Computed values

crystal	space group	case	measured	functional	result
TiZrO4	Cmmm	-	TiZrO4 (orthorhombic alpha-PbO2 type, disordered, Pbcn): formation enthalpy = -2015 kJ/mol, or -3.481 eV/atom (powder, 298 K, oxide-melt solution calorimetry with tabulated oxide enthalpies)	PW91	formation energy -3.3 eV per atom
zircon-type ZrSiO$_4$	-	(100) biaxial strain, ε = +0.5%	-	rigid-ion Morse (force field)	energy relative to the unstrained cell 0.955 meV/atom; mean in-plane stress, positive in tension 2.769 GPa
WS$_2$	P6$_3$/mmc	with the lattice vectors of WSe$_2$	-	DFT (LDA)	lowest optical phonon at the zone centre (negative if imaginary) 12.61 cm⁻¹
SnSi$_4$C$_5$	R3m	-	-	DFT-PBEsol	electron effective mass 0.36 electron masses